DFT results

compound; symmetry; measured; theory; remark; highest phonon wavenumber at q = 0 (without LO–TO splitting) [cm-1]
rhombohedral Ag1 Cl2 Li1; R-3m, no. 166; -; PET-OMat-S (machine-learned potential); without LO-TO splitting; 253
monoclinic Ba1 O2 S1 Ti1; Pm, no. 6; -; SevenNet-0 (machine-learned potential); without LO-TO splitting; 750
tetragonal K1 La1 Se6 Ti2; P4/mmm, no. 123; -; PET-OMat-S (machine-learned potential); without LO-TO splitting; 254
WTaS4; P-3m1; -; PBE+D3(BJ); without LO-TO splitting; 420
tetragonal alumina; P-4m2, no. 115; Al2O3 (corundum, R-3c): highest zone-centre phonon = 751 cm⁻¹ (ceramic, Raman backscattering); rigid-ion Morse (force field); without LO-TO splitting; 958
trigonal C1 Cr2; P-3m1, no. 164; -; DFT (r2SCAN); without LO-TO splitting; 708
monoclinic Hf1 Si4 Ti1 V2; Pm, no. 6; -; PET-OMat-S (machine-learned potential); without LO-TO splitting; 452
trigonal Bi1 Ga2 La1 O6; P-3m1, no. 164; -; SevenNet-0 (machine-learned potential); without LO-TO splitting; 659